First-principles data

compound  symmetry  system  method  remark  result  measured
ordered WS₁.₅Se₀.₅  No. 8  +2% (100) biaxial strain, out-of-plane dimension fixed  GFN1-xTB (tight binding)  -  energy relative to the unstrained cell 9.872 meV/atom; mean in-plane stress, positive in tension 4.379 GPa  -
SnGeSi  No. 8  +1.6% isotropic strain within the (100) plane  PBE  -  lattice constant a 15.54 Å; lattice constant b 4.233 Å; lattice constant c 10.24 Å; density 4.509 g/cm³; mean distance to the nearest neighbour 2.532 Å; shortest distance from Sn to its first shell of neighbours 2.597 Å  -
PdPb₂Zn  No. 25  -  MACE-MPA-0 (machine-learned potential)  -  lowest optical phonon at the zone centre (negative if imaginary) 37.54 cm⁻¹  -
vacancy-ordered double perovskite Rb₂SnBr₆  No. 225  +1.5% isotropic strain within the (110) plane  PBE0@PBE  -  theoretical smallest direct gap 2.998 eV  -
BiSbSTe₂  No. 6  +1.5% isotropic strain within the (001) plane  CHGNet 0.3.0 (machine-learned potential)  doubtful: it relaxed to a cell whose proportions differ from the given one's by over 8%  energy relative to the unstrained cell 0.871 meV/atom; mean in-plane stress, positive in tension 0.253 GPa  -
LaCu₂  No. 191  -  r2SCAN+D4  -  density of states within about 0.2 eV of the Fermi level 0.583 states/eV per atom; mean Fermi velocity 5.706 10⁵ m/s  -
Na₂MoO₄  No. 227  -0.75% isotropic strain within the (111) plane  PBE  -  theoretical smallest direct gap 4.358 eV  unstrained Na2MoO4 (Fd-3m): optical gap 4.57 eV (absorption edge from [F(R)hv]^2 plot, UV-Vis diffuse reflectance)
ordered WSe₁.₅Te₀.₅  No. 156  -  PBE0@PBE  -  theoretical band gap 1.9 eV  -
layered perovskite Sr2RuO4  I4/mmm  -1.5% biaxial strain in the (001) plane  CHGNet 0.3.0 (machine-learned potential)  -  volume 14 Å³/atom  unstrained Sr2RuO4 (I4/mmm): volume 13.64 Å³/atom (diffraction)
AlN  -  -  PBEsol  -  lowest optical phonon at the zone centre (negative if imaginary) 233.2 cm⁻¹  -
Ba2SnPbO6  P4/mmm  -  PBE  doubtful  density of states within about 0.2 eV of the Fermi level 0.086 states/eV per atom  -
B3 MgO  -  -  PBEsol  -  volume 12 Å³/atom  MgO (Fm-3m): volume 9.33 Å³/atom (298 K, diffraction)
ScInO₃  No. 161  -3% isotropic strain within the (0001) plane  PBE0  -  theoretical smallest direct gap 5.109 eV  -
FePt₂Ni  No. 123  -  MACE-MPA-0 (machine-learned potential)  not the ground state  elastic constant C44 113.9 GPa; Poisson's ratio (Hill average) 0.316; longitudinal speed of sound in a polycrystal 4.720 km/s; transverse speed of sound in a polycrystal 2.449 km/s; elastic Debye temperature 340.3 K  -
MoRu2Ni2Al4  P3m1  -  PET-OMat-S (machine-learned potential)  -  formation energy -0.1 eV/atom  -
Hf2ZrTiN4Br4  -  sheet, +1.5% biaxial strain in its plane  r2SCAN  -  mean distance to the nearest neighbour 2.289 Å; height between the outermost atoms 5.736 Å; shortest distance from N to its first shell of neighbours 2.010 Å; longest distance from N to its first shell of neighbours 2.196 Å  -